{"formula": "TaGe2", "sg": "P6222", "case": "+1% uniaxial strain along [0001]", "xc": "DFT (r2SCAN)", "cell volume per atom [Å³/atom]": 16, "observed": "unstrained TaGe2 (P6222): volume = 15.79 Å³/atom (diffraction)"}
{"formula": "Pt2NCl", "sg": "P-4m2, tetragonal", "xc": "DFT-LDA", "remark": "doubtful: it includes the strain energy of another functional's geometry", "formation energy per atom [eV/atom]": 0.1}
{"formula": "Ga2AlAs2Sb", "sg": "P3m1, trigonal", "case": "ε = +1.5% along [11-20], all other strain components zero", "xc": "DFT (r2SCAN)", "average nearest-neighbor distance [Å]": 2.492, "smallest first-neighbour distance of gallium [Å]": 2.454, "maximum first-shell bond length around gallium [Å]": 2.593}
{"formula": "zirconium silicon sulfide (ZrSiS)", "sg": "P4/nmm, tetragonal", "case": "ε = +1.6% along [100], all other strain components zero", "xc": "PET-MAD-S 1.6 (machine-learned potential)", "strain energy [meV atom⁻¹]": 3.091, "uniaxial stress σ (positive in tension) [GPa]": 3.547}
{"formula": "In4TeSe2S", "sg": "P3m1, trigonal", "xc": "PBE+D3(BJ)", "formation energy per atom [eV/atom]": -0.4}
{"formula": "InGa2P3", "sg": "Imm2, orthorhombic", "xc": "DFT (PBEsol)", "calculated E_gap [eV]": 0.9}
{"formula": "MgZnO2", "sg": "P3m1", "xc": "rigid-ion Morse (force field)", "relative energy vs. the Cm polymorph [meV atom⁻¹]": 0.41}
{"formula": "Ru3NiGeSi3", "sg": "Pm", "xc": "DFT-LDA", "remark": "doubtful: it includes the strain energy of another functional's geometry", "formation energy per atom [eV/atom]": -0.5}